According to EAM (force field), D019 Co3W (P6_3/mmc) (+3% equibiaxial strain in (10-10), other strain components zero) (remark: without LO-TO splitting) has a highest Γ-point phonon frequency of 285 1/cm.
According to DFT-HSE06, AuRaSeF (P4/nmm) (-1.5% equibiaxial strain in (110), other strain components zero) (remark: without LO-TO splitting) has a highest Γ-point phonon frequency of 253 1/cm.
According to DFT-r2SCAN, Al3GaP3Sb (Cm) (uniaxially strained by -3% along [010]) (remark: without LO-TO splitting) has a highest Γ-point phonon frequency of 429 1/cm.
According to DFT-r2SCAN, AlS (Pnnm) (remark: without LO-TO splitting) has a highest Γ-point phonon frequency of 505 1/cm.
According to PET-OMAD-S (machine-learned potential), CaSrNH (R3m) (remark: without LO-TO splitting) has a highest Γ-point phonon frequency of 730 1/cm.
According to DFT-HSE06, AlGa2InAs4 (Amm2) (ε = -3% along [100], all other strain components zero) (remark: without LO-TO splitting) has a highest Γ-point phonon frequency of 370 1/cm.
At the DFT-r2SCAN level, ZrBaO3 (I4/mcm) (remark: doubtful; without LO-TO splitting) shows a highest Γ-point phonon frequency of 800 1/cm. Experimentally, ZrBaO3 (cubic perovskite, Pm-3m) has a highest zone-centre phonon of 516 cm⁻¹ (single crystal, infrared reflectivity with Kramers-Kronig analysis).
At the DFT-r2SCAN level, NbAlO4 (P2_1/c) (remark: without LO-TO splitting) shows a highest Γ-point phonon frequency of 865 1/cm.
At the SevenNet-0 (machine-learned potential) level, Tl2SiSe3 (P-1) (under biaxial strain of -2.4% in the (001) plane) (remark: without LO-TO splitting) shows a highest Γ-point phonon frequency of 393 1/cm.
According to DFT-r2SCAN, Fe2CoNiPd4P4 (I-42m) (+6.75% shear strain between [100] and [001]) (remark: without LO-TO splitting) has a highest Γ-point phonon frequency of 458 1/cm.
According to DFT-HSE06, PtCuCaSi2 (I-4m2) (+2.4% equibiaxial strain in (001), other strain components zero) (remark: without LO-TO splitting) has a highest Γ-point phonon frequency of 352 1/cm.
At the SevenNet-l3i5+D3(BJ) (machine-learned potential) level, AgSnI3 (P1) (remark: doubtful; without LO-TO splitting) shows a highest Γ-point phonon frequency of 112 1/cm.
At the MACE-MPA-0 (machine-learned potential) level, Ti2CaO5 (C2) (remark: without LO-TO splitting) shows a highest Γ-point phonon frequency of 818 1/cm.
At the DFT-PBEsol level, SnNi2Zr2 (Cmmm) (under biaxial strain of -0.75% in the (010) plane) (remark: without LO-TO splitting) shows a highest Γ-point phonon frequency of 262 1/cm.
According to HSE12s, IrLiCs2Cl6 (Fm-3m) (remark: without LO-TO splitting) has a highest Γ-point phonon frequency of 325 1/cm.
At the DFT-PBEsol level, Ge3N4 (P31c) (uniaxially strained by -2.4% along [11-20]) (remark: without LO-TO splitting) shows a highest Γ-point phonon frequency of 889 1/cm. Measurements on unstrained Ge3N4 (Fd-3m) find a highest zone-centre phonon of 856 cm⁻¹ (powder, Raman spectroscopy).
At the r2SCAN+D3(BJ) level, BiAsSe (C2/m) (at 1 GPa) (remark: without LO-TO splitting) shows a highest Γ-point phonon frequency of 222 1/cm.
At the DFT (LDA) level, La2AsTe (R-3m) (under biaxial strain of -0.5% in the (11-20) plane) (remark: without LO-TO splitting) shows a highest Γ-point phonon frequency of 185 1/cm.
At the DFT-r2SCAN level, SnBeLi2S4 (I-4) (at the lattice parameters of Li2BeSnSe4) (remark: without LO-TO splitting) shows a highest Γ-point phonon frequency of 420 1/cm.
At the HSE12s level, D03 GaFe3 (remark: doubtful: the run may have ended in a false, metastable or unconverged electronic or spin state; without LO-TO splitting) shows a highest Γ-point phonon frequency of 246 1/cm.
At the DFT-PBEsol level, Pb4SSe2Te (R3m) (P = 2 GPa) (remark: without LO-TO splitting) shows a highest Γ-point phonon frequency of 204 1/cm.
At the PET-OMAD-S (machine-learned potential) level, Rh10ScZr (C2/m) (remark: without LO-TO splitting) shows a highest Γ-point phonon frequency of 256 1/cm.
According to DFT-PBEsol, NbInMg2O6 (R3) (remark: without LO-TO splitting) has a highest Γ-point phonon frequency of 737 1/cm.
At the rVV10 level, In3AlS6 (Cm) (at 6 GPa) (remark: without LO-TO splitting) shows a highest Γ-point phonon frequency of 530 1/cm.
At the DFT-PBEsol level, GaBiO3 (Cm) (P = 6 GPa) (remark: without LO-TO splitting) shows a highest Γ-point phonon frequency of 658 1/cm.
According to MACE-MPA-0 (machine-learned potential), BaLa2Ga3 (P4/mmm) (on the lattice of CaLa2Ga3) (remark: without LO-TO splitting) has a highest Γ-point phonon frequency of 146 1/cm.
According to DFT-r2SCAN, Al2In3AsSb4 (R3m) (remark: without LO-TO splitting) has a highest Γ-point phonon frequency of 349 1/cm.
According to HSE12s, CuCo3NbTa (R3m) (remark: without LO-TO splitting) has a highest Γ-point phonon frequency of 419 1/cm.
According to DFT (LDA), TaCu2 (P6/mmm) (remark: without LO-TO splitting) has a highest Γ-point phonon frequency of 265 1/cm.
At the DFT-r2SCAN level, AuRb3SeS (R3c) (at the lattice parameters of K3AuSeS) (remark: without LO-TO splitting) shows a highest Γ-point phonon frequency of 355 1/cm.
At the HSE06+D3 level, H2HgF4 (C2/m) (P = 6 GPa) (remark: doubtful: two programs disagree under rVV10; without LO-TO splitting) shows a highest Γ-point phonon frequency of 1976 1/cm.
At the DFT-HSE06 level, Au2CsCl2I (P2_1/m) (remark: without LO-TO splitting) shows a highest Γ-point phonon frequency of 218 1/cm.